| Formula | Space group | System | Method | Remark | Result | measured |
|---|---|---|---|---|---|---|
| Ga₂AlAs₃ | R3 | point defect In_{Al} (site 2 of 2), 1 in 4 | HSE | - | calculated widest gap near the Fermi level 1.367 eV; calculated gap between filled and empty levels 1.367 eV | - |
| Cu₂CdSiSe₄ | I4̄2m | point defect N_{Se}, 1 in 16 | GGA-PBEsol | - | calculated widest gap near the Fermi level 0.423 eV; calculated gap between filled and empty levels 0.000 eV | - |
| Hg₂Zn₃Te₅ | Cm | point defect Hg_{Te}⁰ (site 3 of 5), 30-atom cell | r²SCAN | doubtful | calculated widest gap near the Fermi level 0.320 eV | - |
| MgZn₂O₃ | P3̄m1 | point defect v_{Zn}⁰, 24-atom cell | MS2 | - | calculated widest gap near the Fermi level 2.135 eV; calculated gap between filled and empty levels 0.000 eV | MgZn2O3 (alloy, P63mc): band gap = 3.99 eV (film, optical transmission) |
| Sr₃Sn₂O₇ | Cmcm | point defect Sc_{Sr} (5-fold site), 1 in 6 | HSE | - | calculated widest gap near the Fermi level 3.575 eV; calculated gap between filled and empty levels 0.000 eV | - |
| ScAlN₂ | P2/m | point defect Cd_{Al} (site 2 of 2), 1 in 6 | r2SCAN+D3(BJ)-ATM | doubtful: the moment doesn't fit the electron count, so bands are partly filled on this k-mesh | calculated widest gap near the Fermi level 1.181 eV; calculated gap between filled and empty levels 0.000 eV | - |
| BaTi₅O₁₁ | P2₁/c | point defect v_{Ti}⁰ (site 3 of 5), 68-atom cell | HSE | doubtful: the cell isn't fully relaxed | calculated widest gap near the Fermi level 2.261 eV; calculated gap between filled and empty levels 2.261 eV; net spin moment of the cell 2 μB; largest spin moment on one atom 0.857 μB | - |
| Sr₃BeN₂O | P4/mmm | - | GGA-PBEsol | - | calculated widest gap near the Fermi level 1.051 eV; calculated gap between filled and empty levels 1.051 eV | - |
| In₂Ga₃PAs₄ | Cm | point defect v_{As}⁰ (next to 2 Ga and 2 In), 30-atom cell | HSE | - | calculated widest gap near the Fermi level 0.456 eV; calculated gap between filled and empty levels 0.189 eV; net spin moment of the cell 1 μB; largest spin moment on one atom 0.196 μB | - |
| ICl | Cm | point defect v_{Cl}⁰ (1-fold site), 32-atom cell | rVV10 | - | calculated widest gap near the Fermi level 1.123 eV; calculated gap between filled and empty levels 0.041 eV | - |
| Ga₇AlP₇As | Cm | point defect v_{P}⁰ (site 5 of 7), 32-atom cell | HSE | - | calculated widest gap near the Fermi level 0.421 eV; calculated gap between filled and empty levels 0.000 eV | - |
| GaAl5P3Sb3 | Pm | Cd substituting for Al (site 4 of 5), 1 in 20 | OFR2 | - | calculated widest gap near the Fermi level 0.659 eV; calculated gap between filled and empty levels 0.000 eV | - |
| chalcopyrite CdGeP₂ | I4̄2d | point defect Ta_{Ge}, 1 in 8 | HISS | - | calculated widest gap near the Fermi level 1.085 eV; calculated gap between filled and empty levels 1.085 eV; net spin moment of the cell 1 μB; largest spin moment on one atom 0.519 μB | undoped CdGeP2 (chalcopyrite, I-42d): band gap = 1.72 eV |
| SrPbSe₂ | R3̄m | - | r²SCAN | - | calculated widest gap near the Fermi level 1.895 eV; calculated gap between filled and empty levels 1.895 eV | - |
| huanzalaite (MgWO₄) | - | - | GW (G₀W₀@HSE06) | - | calculated widest gap near the Fermi level 5.563 eV; calculated gap between filled and empty levels 5.563 eV | optical gap = 4.17 eV (at an unstated temperature, by ultraviolet–visible spectroscopy, on a sample made by solid-state reaction) |
| BaSrSbI | R3m | point defect Sn_{Sb}, 1 in 7 | SCAN | doubtful | calculated widest gap near the Fermi level 0.591 eV | - |